First-principles data

* monoclinic Al4SbPAs2 (space group Pm): PET-MAD-S 1.6 (machine-learned potential) V/N 23.9 A^3/atom
* Bi2As4SeTe8 (space group Cm): r2SCAN+D3(BJ) V/N 29.8 A^3/atom
* SrPbTi2O6 (space group I4mm): GGA-PBEsol V/N 12.1 A^3/atom
* LiLaHfZrO6 (space group I-4): r²SCAN V/N 13.2 A^3/atom
* monoclinic HfZrTi2O8 (space group Pm), [001] axis strained uniaxially by +2%: GGA-PBE V/N 19.0 A^3/atom
* HfZrSe4 (space group I-4m2): r²SCAN V/N 26.7 A^3/atom
* wurtzite MnO (space group P6_3mc), ↑↓↑↓ spin stacking of (0001) planes: GGA-PBEsol V/N 12.6 A^3/atom; vs experiment: MnO (P63mc): volume 13.26 Å³/atom (diffraction)
* rhombohedral Bi2ScFeO6 (space group R3), (11-20) in-plane biaxial strain of +3%: PET-OMat-S (machine-learned potential) V/N 14.0 A^3/atom
* Ge2HfN4 (space group Cc), +1.5% biaxial strain in the (100) plane: SevenNet-0 (machine-learned potential) V/N 12.4 A^3/atom
* CuPt-ordered Ga0.5Al0.5As: r²SCAN V/N 22.8 A^3/atom
* monoclinic TiPt3Si4 (space group Pm), at 6 gigapascals: PET-OMAD-S (machine-learned potential) V/N 14.5 A^3/atom
* sillimanite (Al2SiO5): rigid-ion Morse (force field) V/N 10.0 A^3/atom; vs experiment: volume 10.35 Å³/atom (diffraction)
* YSc2InN4 (space group P4mm), at 7.5 GPa: GGA-PBE V/N 12.3 A^3/atom
* fcc Ni: r²SCAN V/N 10.5 A^3/atom; vs experiment: volume 10.94 Å³/atom (diffraction)
* Heusler MnCo2Ga: GGA-PBE V/N 11.7 A^3/atom
* monoclinic GeSSe (space group Cc), [001] axis strained uniaxially by -3%: PET-OMAD-S (machine-learned potential) V/N 25.0 A^3/atom
* W3TaS4Se4 (space group P3m1), -0.8% biaxial strain in the (0001) plane: PBE+D3(BJ) V/N 18.7 A^3/atom
* Mo2S2SeTe (space group P3m1), -3% biaxial strain in the (0001) plane: LDA V/N 18.3 A^3/atom
* rhombohedral Co3NiSi4 (space group R3), [1-100] axis strained uniaxially by +1.5%: GGA-PBE V/N 11.1 A^3/atom
* In2GaAlO6 (space group R3): GGA-PBEsol V/N 10.9 A^3/atom
* tetragonal ordered Cd0.5Hg0.5Se (space group P-4m2): Stillinger-Weber (force field) V/N 27.9 A^3/atom
* tetragonal HfTa2O6 (space group I4/mmm): LDA V/N 10.1 A^3/atom
* pre-perovskite PbTiO3 (space group I4/m), +2.25% biaxial strain in the (001) plane: GGA-PBE V/N 15.8 A^3/atom; vs experiment: unstrained PbTiO3 (I4/m): volume 14.65 Å³/atom (293 K, diffraction)
* TiW (space group P21/m), +1% biaxial strain in the (001) plane: LDA V/N 15.5 A^3/atom